{"formula": "silicon(IV) selenide", "sg": "I4̄2d, no. 122", "xc": "PBE0@PBE", "computed energy band gap [eV]": 4.1, "measured": "SiSe2 (phase not stated): band gap 2.4 eV"}
{"formula": "ZnCu₂", "sg": "I4/mmm, no. 139", "case": "+2% biaxial strain parallel to (001)", "xc": "GGA-PBE", "computed energy band gap [eV]": 0.0}
{"formula": "TlScZr₂O₆", "sg": "Amm2, no. 38", "case": "in the TlAlZr₂O₆ lattice", "xc": "revTPSS", "computed energy band gap [eV]": 3.2}
{"formula": "SrSiCS", "case": "2D sheet", "xc": "GGA-PBEsol", "computed energy band gap [eV]": 0.0}
{"formula": "VNbS₄", "sg": "P6̄m2, no. 187", "case": "-1.2% biaxial strain parallel to (0001)", "xc": "HSEsol", "computed energy band gap [eV]": 0.0}
{"formula": "IrAuAg₂", "sg": "Pmm2, no. 25", "xc": "optB88-vdW", "computed energy band gap [eV]": 0.0}
{"formula": "ordered Ga₀.₅Al₀.₅P₀.₂₅Sb₀.₇₅", "sg": "Pm, no. 6", "case": "+1.5% biaxial strain parallel to (001)", "xc": "GGA-PBEsol", "computed energy band gap [eV]": 0.0}
{"formula": "BAl₂N₃", "sg": "Immm, no. 71", "xc": "mBJ", "computed energy band gap [eV]": 3.3}
{"formula": "In4O4SeS", "sg": "P-6m2", "case": "+0.5% biaxial strain in the (0001) plane", "xc": "PBE0", "computed energy band gap [eV]": 0.7}
{"formula": "RbNiCl3", "sg": "P63/mmc", "case": "-3% biaxial strain in the (0001) plane", "xc": "HSE", "computed energy band gap [eV]": 3.9}
{"formula": "BiSbS₃", "case": "2D sheet", "xc": "GGA-PBE", "computed energy band gap [eV]": 0.9}
{"formula": "SrTiO3", "sg": "Amm2", "xc": "HSE03", "computed energy band gap [eV]": 3.2, "measured": "SrTiO3 (Pm-3m): band gap 3.2 eV (powder, photoelectrochemical photocurrent spectrum)"}
{"formula": "HfPtSSe₃", "case": "2D sheet, biaxial strain ε∥ = +1%", "xc": "HSE06@PBE", "computed energy band gap [eV]": 1.3}
{"formula": "BaSrZrSnO₆", "sg": "Pmmm, no. 47", "xc": "r²SCAN", "computed energy band gap [eV]": 4.2}
{"formula": "Ga8P7As", "sg": "R3", "case": "-2% biaxial strain in the (0001) plane", "xc": "HSE06@PBE", "computed energy band gap [eV]": 0.8}
{"formula": "HfZrAlN₃", "sg": "P3m1, no. 156", "xc": "r²SCAN+rVV10", "computed energy band gap [eV]": 0.0}
{"formula": "InAlO₃", "sg": "R3m, no. 160", "case": "uniaxial strain ε = -0.8% along [0001]", "xc": "HSE06@PBE", "computed energy band gap [eV]": 3.6}
{"formula": "HfZrSi2O8", "sg": "I-4m2", "case": "-2.4% uniaxial strain along [100]", "xc": "HSE06@PBE", "computed energy band gap [eV]": 7.1}
{"formula": "GaAl₂As₃", "sg": "Imm2, no. 44", "case": "pressure: 4.5 GPa", "xc": "GLLB-SC", "computed energy band gap [eV]": 2.3}
{"formula": "Re₂S₄Cl₅", "sg": "P1, no. 1", "xc": "LDA", "computed energy band gap [eV]": 0.4}
{"formula": "NbW₂MoSe₈", "sg": "Pmm2, no. 25", "case": "uniaxial strain ε = -2% along [001]", "xc": "GFN1-xTB (tight binding)", "computed energy band gap [eV]": 0.0}
{"formula": "Zr2Pd3AlCl2", "sg": "I-4m2", "case": "at 1 GPa", "xc": "r²SCAN+D3(BJ)-ATM", "computed energy band gap [eV]": 0.0}
{"formula": "Ba₃SrTa₂O₉", "sg": "P3̄m1, no. 164", "case": "+1.6% biaxial strain parallel to (112̄0)", "xc": "r²SCAN", "computed energy band gap [eV]": 4.0}
{"formula": "Pb₂OSe", "sg": "P4̄m2, no. 115", "xc": "r²SCANh", "computed energy band gap [eV]": 0.7}
{"formula": "lithium tellurate", "sg": "Cmcm, no. 63", "xc": "HSE06@PBE", "computed energy band gap [eV]": 3.8}
{"formula": "NbWS₃Se", "sg": "P3m1, no. 156", "xc": "optB86b-vdW", "computed energy band gap [eV]": 0.0}
{"formula": "burnt lime", "xc": "GW (G0W0@PBEsol)", "computed energy band gap [eV]": 6.0, "measured": "band gap 6.9 eV (direct, from optical data)"}
{"formula": "tetragonal barium metatitanate", "case": "-1% biaxial strain parallel to (100)", "xc": "LDA", "computed energy band gap [eV]": 1.8, "measured": "unstrained BaTiO3 (tetragonal, P4mm): band gap 3.2 eV"}
{"formula": "Zr₂N₂O", "sg": "I4/mmm, no. 139", "xc": "GGA-PBE", "computed energy band gap [eV]": 1.6}
{"formula": "Pb₂Bi₂Se₅", "sg": "P3̄m1, no. 164", "xc": "GW (G0W0@PBE)", "computed energy band gap [eV]": 0.6}
{"formula": "vanadium(IV) telluride", "case": "2D sheet", "xc": "vdW-DF", "computed energy band gap [eV]": 0.0}
{"formula": "3C-carborundum", "sg": "F4̄3m, no. 216", "case": "uniaxial [110] strain of +3%, laterally clamped", "xc": "GW (G0W0@PBE)", "computed energy band gap [eV]": 2.0, "measured": "unstrained SiC (3C, F-43m): band gap 2.2 eV (bulk)"}